CsVAs₂S₇ (space group C2, monoclinic) was studied in HSE06, where its maximum spin magnetic moment on a single atom equals 1.795 μB.
Within PBEsol, Cr3In (space group Pm-3n) is found to have a V/N of 13.2 Å^3/atom.
Within PBEsol, CrPt₃ (space group I4/mmm, tetragonal) (parallel magnetic moments) is found to have a magnetization M of 0.49 μB/atom. When Cr0.25Pt0.75 (Pm-3m) is measured, the saturation moment per atom is 0.63 μB (spontaneous magnetization).
Fe₂Pt₃Co₇ (space group C2/m, monoclinic) was studied in SevenNet-l3i5 (machine-learned potential), where its Voigt–Reuss–Hill shear modulus equals 100.8 GPa, its polycrystalline Young's modulus (Hill) equals 266.3 GPa, its Hill-averaged Poisson ratio equals 0.321, its longitudinal sound speed in the polycrystalline material equals 5.525 km s⁻¹, its isotropic aggregate VS equals 2.835 km s⁻¹ and its θD from the mean sound velocity equals 410.2 K.
Within DSH, C₅H₅NO (space group P4₁2₁2, tetragonal) (under 2 GPa pressure) is found to have a calculated bandgap energy of 5.92 eV.
Cu₂RhCl₆ (space group R3̄, rhombohedral) was studied in r2SCAN+D3(BJ), where its V/N equals 20.7 Å^3/atom.
rock-salt RbF (under uniaxial strain of -2% in the [110] direction) was studied in GW (G₀W₀@PBEsol), where its calculated smallest valence-to-conduction band gap at the same k-point equals 9.206 eV. Experimentally, unstrained RbF (Fm-3m) has a band gap of 10.4 eV.
Within PBEsol, WO3 (space group P-421m) (-2.4% uniaxial strain along [001], other dimensions held) is found to have a calculated smallest valence-to-conduction band gap at the same k-point of 1.287 eV. In experiments on unstrained WO3 (P21/c), the smallest direct gap is 3.5 eV (direct optical gap, photoelectrochemical).
MnFe₄Ni₃ (space group Pmm2, orthorhombic) was studied in TASK, where its magnetization M equals 2.09 μB/atom.
Ca₂CoO₃ (space group C2/m, monoclinic) was studied in LDA (remark: not the ground state), where its magnetization M equals 0.00 μB/atom.
FeIr₄In₃ (space group P4/mmm, tetragonal) (lattice parameters set to FeIr₄Al₃ values) was studied in PBEsol, where its magnetization M equals 0.49 μB/atom.
hcp Al was studied in PET-OMat-S (machine-learned potential), where its V/N equals 16.5 Å^3/atom. As measured, Al (Fm-3m) has a volume of 16.60 Å³/atom (diffraction).
CaInAlSe₄ (space group I4̄, tetragonal) was studied in LDA (remark: doubtful: it relaxed to a cell whose proportions differ from the given one's by over 8%), where its hole effective mass (harmonic mean over directions) equals 1.002 m_0.
Cs₂RuCl₅Br (space group I4mm, tetragonal) (under uniaxial strain of +0.75% in the [100] direction) was studied in PBEsol, where its near-Fermi-level density of states (DOS, window half-width ≈ 0.2 eV) equals 0.734 states/eV per atom, its near-EF spin polarization equals -99.99 %, its maximum spin magnetic moment on a single atom equals 1.216 μB, its strain energy Es equals 0.096 meV atom⁻¹ and its uniaxial stress σ (positive in tension) equals 0.123 GPa.
Within MACE-MPA-0 (machine-learned potential), TlRbLi₂Te₂ (space group P4mm, tetragonal) (lattice parameters set to CsRbLi₂Te₂ values) is found to have a Voigt–Reuss–Hill shear modulus of 4.78 GPa, a polycrystalline Young's modulus (Hill) of 12.29 GPa, an elastic constant C11 of 28.54 GPa, an elastic constant C12 of 2.40 GPa, an elastic constant C13 of 5.53 GPa and an elastic constant C33 of 9.91 GPa.
Within MACE-MPA-0 (machine-learned potential), FeCoNi₂B₄ (space group Pm, monoclinic) (under uniaxial strain of -3% in the [100] direction) is found to have a V/N of 7.8 Å^3/atom.
FeCo5Li2 (space group I4/mmm) (-2.4% uniaxial strain along [100]) was studied in PET-OMat-S (machine-learned potential), where its V/N equals 11.0 Å^3/atom.
Within PBEsol, MgCuZn₄O₆ (space group P3, trigonal) is found to have a mass density of 5.222 g/cm³, a mean nearest-neighbour (NN) spacing of 1.968 Å, a lattice parameter a of 5.618 Å, a unit cell dimension c of 5.180 Å and a mean Cu-site bond distance (CN = 4) of 1.976 Å.
TaVNi₁₂In₂ (space group I4/mmm, tetragonal) was studied in PBEsol, where its V/N equals 11.9 Å^3/atom.
Within N12, InAlAsSb (space group Pmmn, orthorhombic) is found to have a near-Fermi-level density of states (DOS, window half-width ≈ 0.2 eV) of 0.395 states/eV per atom.
Sr₄CuAuSb₂ (space group P4/mmm, tetragonal) was studied in MACE-MPA-0 (machine-learned potential), where its formation energy equals -0.74 eV/atom.
Within G0W0+BSE, 4H-SiC (shear strain of +1.5% between the [11̄00] and [112̄0] directions) is found to have a n_BSE(589 nm) of 2.683. As measured, unstrained SiC (4H, P63mc) has a refractive index of 2.6 (300 K, approximate, below the gap and above infrared absorption bands).
Within r2SCAN, Ca₂RuO₄ (space group I4/mmm, tetragonal) is found to have a calculated bandgap energy of 0.00 eV.
EuSe₂ (space group P4/nmm, tetragonal) was studied in WC, where its magnetization M equals 2.11 μB/atom. When EuSe2 (tetragonal, I4/mcm) is measured, the saturation moment per atom is 2.333 μB (single crystal, in a saturating field, 2 K, isothermal magnetisation).